compound  space group  case  functional  calculated band gap [eV]  experiment
chalcopyrite silver aluminum sulfide  -  on the r2SCAN structure  LC-ωPBE  8.2  band gap 3.13 eV (chalcopyrite)
LiH  Fm-3m  on the r2SCAN structure  HSE06 with spin-orbit coupling  4.0  -
LiInS2  Pna21  on the r2SCAN structure  B3LYP  3.6  band gap 3.59 eV (298 K)
wurtzite-stannite copper cadmium germanium sulfide  -  -  rVV10  0.1  band gap 2.05 eV (orthorhombic wurtzite-like, quoted from earlier experiment)